[r2SCAN meta-GGA] Mg14InGa (space group P4/mmm): volume = 21.9 Å³/atom
[r2SCAN meta-GGA] monoclinic HfNbNiP (space group P21/m): volume = 15.2 Å³/atom
[r2SCAN meta-GGA] orthorhombic Rb2MoO3(SeO3) (space group Pnma): volume = 17.5 Å³/atom [measured: volume 17.39 Å³/atom (diffraction)]
[r2SCAN meta-GGA] LiPuOTe (space group P4/nmm): volume = 20.4 Å³/atom
[r2SCAN meta-GGA] orthorhombic YScZr2 (space group Amm2): volume = 25.8 Å³/atom
[r2SCAN meta-GGA] tetragonal MgNiPt2 (space group P4/mmm): volume = 14.1 Å³/atom
[r2SCAN meta-GGA] monoclinic RbCrVS3 (space group P21/m): volume = 21.8 Å³/atom
[r2SCAN meta-GGA] tetragonal Y5In4Al (space group P4/mmm): volume = 25.9 Å³/atom
[r2SCAN+rVV10] monoclinic K3TeI7 (space group Cm): volume = 43.4 Å³/atom
[r2SCAN meta-GGA] tetragonal Cu2NbGe (space group P4/mmm): volume = 14.1 Å³/atom
[r2SCAN meta-GGA] cubic K4CaNp3O12 (space group Im-3m): volume = 15.5 Å³/atom
[r2SCAN meta-GGA] cubic Cu2S (space group Pn-3m): volume = 19.7 Å³/atom [measured: Cu2S (P43212): volume 15.02 Å³/atom (diffraction)]
[r2SCAN+rVV10] orthorhombic La3P2Se (space group Immm): volume = 27.7 Å³/atom
[r2SCAN meta-GGA] tetragonal Ru2PdZn9 (space group P4/mmm): volume = 13.5 Å³/atom
[r2SCAN meta-GGA] monoclinic Sc8RhAu2 (space group C2/m): volume = 21.2 Å³/atom
[r2SCAN meta-GGA] trigonal Ni2Cu (space group P-3m1): volume = 10.8 Å³/atom